Dy(OH)2Cl (P21/m): theory against experiment

Volume: calculated: r²SCAN+rVV10 11.5 Å³/atom; rev-vdW-DF2 11.74 Å³/atom | lab: 11.88 Å³/atom (140 K, diffraction)